Simulation summary

Within PBEsol, zircon-type YAsO4 is found to have an electron band mass of 0.47 m0.

Within LDA, Pb3MgS4 (Pm-3m) is found to have a volume of 23.1 Å³/atom.

Within PBE, AlH3 (R-3c) (+2% biaxial strain in the (10-10) plane, other dimensions held) is found to have a theoretical band gap of 1.47 eV. In the lab, unstrained AlH3 (R-3c) shows an optical gap of 3.72 eV (powder, UV-vis diffuse reflectance absorption edge).

Within LDA, alpha-Ti (P63/mmc) is found to have a DOS near EF (about ±0.2 eV) of 1.089 states/eV per atom and an avg. Fermi velocity vF of 2.708 10⁵ m/s.